Cu2ZnSiSe4 [Pmn21], at 2 GPa by DFT-HSE06 -> computed band gap E_g 1.8 eV; vs experiment: Cu2ZnSiSe4 (Pmn21): band gap = 2.35 eV (roughly, a direct gap, at room temperature, by electrolyte electroreflectance, on a single crystal)
BaPtS3 [P63/mmc] by evGW0@r²SCAN -> computed minimum direct energy gap 2.098 eV